First-principles data

PBEsol run on RuCu9Al2 in P-3m1, at 10 GPa finished: calculated band gap = 0.00 eV
HSE06 run on HfSSe, 2D slab, uniaxially strained by -1.6% along a shortest lattice vector finished: calculated band gap = 1.21 eV
HSE06@PBE run on h-BN in P63/mmc, at 1 GPa finished: calculated band gap = 4.69 eV [expt.: BN (h-BN, P63/mmc) at ambient pressure: band gap 6.1 eV]
HSE06 run on ordered BaAl2As0.5P1.5 in P21, No. 4, -1.5% [100] uniaxial strain finished: calculated band gap = 1.57 eV
PBE+D3(BJ) run on Sb2SeTe2, 2D slab finished: calculated band gap = 0.87 eV
PBEsol run on Zn6MoWN8 in Pm finished: calculated band gap = 2.22 eV
PBE0 run on GeSi3 in P-4m2 finished: calculated band gap = 1.61 eV
PBE0@PBE run on Si2COS in Cc, No. 9, -1.6% [010] uniaxial strain finished: calculated band gap = 4.46 eV
PBEsol run on alpha-Ga2O3 in R-3c, at 2 GPa finished: calculated band gap = 2.76 eV [expt.: Ga2O3 (α, corundum, R-3c) at ambient pressure: band gap 5.1 eV]
PBE run on ordered Sn0.5Si0.5O2 in P63mc, No. 186 finished: calculated band gap = 2.99 eV
GW (G0W0 from PBE) run on wurtzite AlSb, +0.8% equibiaxial strain in (0001) finished: calculated band gap = 1.39 eV [expt.: unstrained AlSb (zincblende, F-43m): band gap 1.6 eV (0 K)]
PBE0@PBE run on SnSi2O6 in C2, No. 5, -1% [100] uniaxial strain finished: calculated band gap = 5.84 eV
HSE06@PBE run on SrSnZr2O6 in Pmm2, No. 25 finished: calculated band gap = 4.22 eV
HSE06@PBE run on ordered In0.5Ga0.5N in R3m, No. 160 finished: calculated band gap = 1.17 eV [expt.: In0.5Ga0.5N (alloy, wurtzite, P63mc): band gap 1.75 eV (film, 295 K, optical absorption)]
optB88-vdW run on TaReSe4 in P-6m2, No. 187 finished: calculated band gap = 0.00 eV
TPSS run on CsCdF2I in Pmmm, No. 47, at the lattice parameters of CsPbF2I finished: calculated band gap = 2.02 eV